DFT results

[r2SCAN+rVV10] Ag3Nb7O19 (space group P63/m): volume per atom = 12.0 Å^3/atom
[r2SCAN meta-GGA] C5Ta5Ti (space group C2/m, no. 12): volume per atom = 11.7 Å^3/atom
[r2SCAN+rVV10] Cu3GaTe4 (space group Pmn21): volume per atom = 25.7 Å^3/atom
[r2SCAN+rVV10] barium hexagallate (space group P63/mmc, no. 194): volume per atom = 10.4 Å^3/atom
[r2SCAN meta-GGA] Ca2O6RuY (space group Pc, no. 7): volume per atom = 12.6 Å^3/atom
[r2SCAN meta-GGA] YCrO3 (space group Pnma): volume per atom = 10.9 Å^3/atom
[r2SCAN+rVV10] ordered CdSnSb1.5P0.5 (space group C2, no. 5): volume per atom = 31.8 Å^3/atom
[r2SCAN+U] Cu5O10V2 (space group P21/c, no. 14): volume per atom = 11.7 Å^3/atom; vs lab value: volume = 11.50 Å³/atom (diffraction)
[r2SCAN meta-GGA] AlIrLiTi (space group F-43m, no. 216): volume per atom = 14.0 Å^3/atom
[r2SCAN meta-GGA] C4NiS8Ta8 (space group P-3m1, no. 164): volume per atom = 15.6 Å^3/atom
[r2SCAN meta-GGA] RbPd2Tl9 (space group P6/mmm): volume per atom = 29.2 Å^3/atom
[r2SCAN+rVV10] rocksaline MgMoN2: volume per atom = 9.6 Å^3/atom; vs lab value: volume = 9.68 Å³/atom (298 K, diffraction)
[r2SCAN meta-GGA] Fe4Nb4Si7 (space group I4/mmm, no. 139): volume per atom = 13.2 Å^3/atom
[DFT (PBEsol)] InNZr3 (space group Pm-3m, no. 221): volume per atom = 17.8 Å^3/atom
[r2SCAN meta-GGA] MgIn2S4 (space group Fd-3m): volume per atom = 22.5 Å^3/atom; vs lab value: volume = 21.80 Å³/atom (diffraction)
[r2SCAN meta-GGA] C5Zr8 (space group R-3m, no. 166), no spin: volume per atom = 16.1 Å^3/atom
[r2SCAN+rVV10] Rb3Ag3As2 (space group R-3m): volume per atom = 29.1 Å^3/atom
[r2SCAN meta-GGA] Ca5Si2N6 (space group C2/c): volume per atom = 14.2 Å^3/atom; vs lab value: Ca5Si2N6 (C2/m): volume = 14.34 Å³/atom (293 K, diffraction)
[r2SCAN+rVV10] Bi2OSe2 (space group C2/m, no. 12): volume per atom = 25.3 Å^3/atom
[HSE06+D3] Dy3GaS6 (space group Cmc21, no. 36): volume per atom = 21.7 Å^3/atom
[HSE06 hybrid DFT] La2ZnO4 (space group Pnma): volume per atom = 17.2 Å^3/atom
[DFT (PBEsol)] CaPtSi3 (space group I4mm, no. 107): volume per atom = 17.4 Å^3/atom
[r2SCAN meta-GGA] N2OZr6 (space group P-31m, no. 162): volume per atom = 16.0 Å^3/atom
[r2SCAN meta-GGA] CdHfO3 (space group R-3): volume per atom = 13.1 Å^3/atom